Computed values

PBE+D3(BJ) gives chlorine at the sulfur position (ClS) (next to 3 Zr) in ZrMoS₄ (P6̄m2) (1 of 16 replaced) a cell parameter a of 3.328 Å, a unit-cell edge length c of 12.10 Å, an avg. dopant–NN distance (3 neighbors) of 2.617 Å and a ΔV_atom/V_atom of 0.158 %.
PBE+D3(BJ) predicts that phosphorus at the selenium position (PSe) in 1T-SnSSe (doped at 1 in 9, biaxially strained by +0.75% in the (0001) plane) has a cell parameter a of 3.782 Å, a unit-cell edge length c of 5.687 Å, an avg. dopant–NN distance (3 neighbors) of 2.601 Å and a ΔV_atom/V_atom of -2.692 %.
PBE+D3(BJ) predicts that antimony at the sulfur position (SbS) (site 1 of 4) in TaMo₃S₈ (Imm2) (x_Sb = 12.5%) has a cell parameter a of 3.179 Å, a b-axis length of 24.63 Å, a unit-cell edge length c of 5.566 Å, an avg. dopant–NN distance (3 neighbors) of 2.836 Å and a ΔV_atom/V_atom of 3.345 %.
In experiments on SnS (Pnma), a = 11.201, b = 3.988, c = 4.332 Å (powder XRD, on the paper's own axes) and the density is 5.2 g/cm³ (orthorhombic). PBE predicts that alpha-SnS (Pnma) has a cell parameter a of 11.47 Å, a b-axis length of 4.026 Å, a unit-cell edge length c of 4.424 Å, a mass per unit volume of 4.901 g cm⁻³, a mean nearest-neighbour distance of 2.651 Å and a shortest interatomic distance d_min of 2.651 Å.